Crystal & Symmetry & Case & Theory & Remark & Result & experimental value \\
\hline
Ba₂TaSnO₆ & P4/mmm & - & r²SCAN & doubtful: it includes the strain energy of another functional's geometry & formation energy -2.8 eV/atom & - \\
Al₃P₂As & P3m1 & +0.5% strain applied along the [0001] axis & PBE & - & energy relative to the unstrained cell 0.253 meV/atom; uniaxial stress, positive in tension 0.735 GPa & - \\
NbGaBi & Cc & - & LDA & doubtful: it includes the strain energy of another functional's geometry & formation energy 0.0 eV/atom & - \\
La₂PtCdGe₂ & P6̄m2 & - & PBE & - & formation energy -0.8 eV/atom & - \\
Co₃NiGe₄ & R3 & -0.8% (0001) biaxial strain & PBEsol & - & energy relative to the unstrained cell 1.550 meV/atom; mean in-plane stress, positive in tension -2.616 GPa & - \\
Ga₂AlAs₂Sb & P3m1 & - & r²SCAN+rVV10 & - & elastic constant C44 34.08 GPa; Poisson's ratio (Hill average) 0.256; Vickers hardness (empirical estimate) 5.920 GPa; longitudinal speed of sound in a polycrystal 4.917 km/s; transverse speed of sound in a polycrystal 2.818 km/s; elastic Debye temperature 320.7 K & - \\
CdZnSe₂ & P3m1 & - & r²SCAN & - & density 5.416 g/cm³; mean distance to the nearest neighbour 2.521 Å; lattice constant a 4.156 Å; lattice constant c 13.77 Å; mean distance from the Se site to its 4 nearest neighbours 2.560 Å & - \\
Ti3W2Al11 & P4mm & - & PBEsol & - & volume 15 Å³/atom & - \\
Ca₃In & Fm3̄m & -1% (001) biaxial strain & r²SCAN & - & density of states within about 0.2 eV of the Fermi level 0.671 states/eV per atom; mean Fermi velocity 4.143 10⁵ m/s; energy relative to the unstrained cell 0.684 meV/atom; mean in-plane stress, positive in tension -0.300 GPa & - \\
zinc selenide & P6₃/mmc & - & PBE & - & formation energy -0.4 eV/atom & ZnSe (F-43m): formation enthalpy = -163 kJ/mol (298 K) \\
YN & F-43m & - & HSE06 & - & calculated smallest direct gap 3.274 eV & YN (Fm-3m): smallest direct gap = 1.45 eV (powder, optical absorption edge) \\
Ti₂WGe₆ & C222 & - & MACE-MPA-0 (machine-learned potential) & - & shear modulus (Hill average) 98.99 GPa; Young's modulus (Hill average) 244.7 GPa; Poisson's ratio (Hill average) 0.236; longitudinal speed of sound in a polycrystal 5.851 km/s; transverse speed of sound in a polycrystal 3.440 km/s; elastic Debye temperature 452.6 K & - \\
AgMnMo₂O₈ & P2/c & - & r²SCAN & - & largest spin moment on one atom 3.730 μB & - \\
PtNi₃Ge₂Si₂ & Pm & +1.2% (100) biaxial strain & PBEsol & - & density of states within about 0.2 eV of the Fermi level 0.317 states/eV per atom; energy relative to the unstrained cell 2.697 meV/atom; mean in-plane stress, positive in tension 2.667 GPa & - \\
BiTiO₃ & R3m & lattice fixed to that of BiAlO₃ & AM05 & - & density of states within about 0.2 eV of the Fermi level 0.445 states/eV per atom & - \\
Sn2S3Se & - & sheet, +3% uniaxial strain along a shortest lattice vector & LDA & - & calculated smallest direct gap 0.965 eV & - \\
LaPd₂As₂ & I4/mmm & - & PBE & - & resistivity times mean free path, ρλ (along c) 13.06 10⁻¹⁶ Ω m² & - \\
RuCoPt₂Si₈ & P2/m & - & r²SCAN & - & density of states within about 0.4 eV of the Fermi level 0.250 states/eV per atom & - \\
SnPb5Si2 & Cm & - & PBE & - & density of states within about 0.2 eV of the Fermi level 0.252 states/eV per atom & - \\
WSeTe & - & free-standing 2D crystal, biaxial strain ε∥ = +1.2% & r²SCAN & - & electron affinity 3.8 eV & - \\
vacancy-ordered double perovskite cesium hexachlorotitanate & - & at 2 GPa & r²SCAN & doubtful & hole mass (harmonic mean over directions) 1.679 m_e & - \\
Sc₂Pt₈GaSb & R3m & - & PBEsol & - & formation energy -0.6 eV/atom & - \\
HfZnO₃ & R32 & +2.25% strain applied along the [0001] axis & WC & - & calculated smallest direct gap 3.537 eV & - \\
V₃Sb₂Se₃ & P6̄2m & - & PBEsol & - & density 6.763 g/cm³; mean distance to the nearest neighbour 2.553 Å; lattice constant a 7.163 Å; lattice constant c 3.500 Å; mean distance from the Sb site to its 6 nearest neighbours 2.823 Å & - \\